DFT results

Compound & Symmetry & Case & Method & Remark & Highest phonon wavenumber at q = 0 (without LO–TO splitting) [1/cm] & observed \\
\hline
InAl4NSb4 & R3m & - & PET-OMat-S (machine-learned potential) & without LO-TO splitting & 688 & - \\
ScInSe$_{2}$ & P$\bar{3}$m1 & - & DFT (PBEsol) & without LO-TO splitting & 274 & - \\
In$_{2}$CuSb & Amm2 & - & PET-OMat-S (machine-learned potential) & without LO-TO splitting & 188 & - \\
C$_{2}$H$_{2}$N$_{6}$O$_{4}$ & P2$_{1}$/c & at 1.5 GPa & rVV10 & without LO-TO splitting & 3112 & - \\
CoPdPt & Imm2 & - & MACE-MPA-0 (machine-learned potential) & without LO-TO splitting & 180 & - \\
C$_{3}$H$_{12}$GaN & R3m & at 4 GPa & r2SCAN+D3(BJ) & without LO-TO splitting & 3153 & - \\
Ir$_{8}$Cu & I4/mmm & - & DFT (PBEsol) & without LO-TO splitting & 201 & - \\
Y$_{3}$AsOS$_{2}$ & C2/m & - & MACE-MPA-0 (machine-learned potential) & without LO-TO splitting & 414 & - \\
Ti2SiPTe2 & P-4m2 & - & DFT (LDA) & without LO-TO splitting & 394 & - \\
ordered FeSn$_{0.5}$Si$_{0.5}$ & P4/mmm & - & MACE-MPA-0 (machine-learned potential) & without LO-TO splitting & 250 & - \\
Cs$_{2}$AgCl & Cmcm & - & SevenNet-0 (machine-learned potential) & without LO-TO splitting & 154 & - \\
p-chloranil (C$_{6}$Cl$_{4}$O$_{2}$) & - & at 4.5 GPa & SevenNet-l3i5+D3(BJ) (machine-learned potential) & without LO-TO splitting & 1719 & C6Cl4O2 (P21/c) at ambient pressure: highest zone-centre phonon 1690 cm⁻¹ (powder, FTIR absorption) \\
C8H5ClN4 & P-1 & - & rVV10 & without LO-TO splitting & 3125 & - \\
Zn2WMoN4 & P-6m2 & - & SevenNet-0 (machine-learned potential) & without LO-TO splitting & 841 & - \\
NaTl$_{2}$TaSe$_{4}$ & I$\bar{4}$2m & - & DFT (PBEsol) & without LO-TO splitting & 270 & - \\
RuTiTaO$_{6}$ & P4$_{2}$nm & - & PET-OMat-S (machine-learned potential) & without LO-TO splitting & 785 & - \\
VNiSi$_{3}$ & Cmmm & - & PET-OMat-S (machine-learned potential) & doubtful: it relaxed to a cell whose proportions differ from the given one's by over 8%; without LO-TO splitting & 523 & - \\
InGa$_{5}$P$_{3}$As$_{3}$ & Pmm2 & - & SevenNet-0 (machine-learned potential) & without LO-TO splitting & 350 & - \\
NaPbLaBr$_{6}$ & P3 & - & PET-MAD-S 1.6 (machine-learned potential) & without LO-TO splitting & 152 & - \\
Ga4AlN2As3 & Imm2 & - & DFT (PBEsol) & without LO-TO splitting & 505 & - \\
V4CuTe8 & F-43m & - & DFT (PBEsol) & without LO-TO splitting & 280 & - \\
PuRh$_{3}$ & Pm$\bar{3}$m & +3.6% biaxial strain in the (111) plane, other dimensions held & DFT (r2SCAN) & without LO-TO splitting & 151 & - \\
YPd5S & P4/mmm & - & DFT (PBEsol) & without LO-TO splitting & 271 & - \\
SmAgAuGa$_{2}$ & P4/nmm & - & SevenNet-0 (machine-learned potential) & without LO-TO splitting & 227 & - \\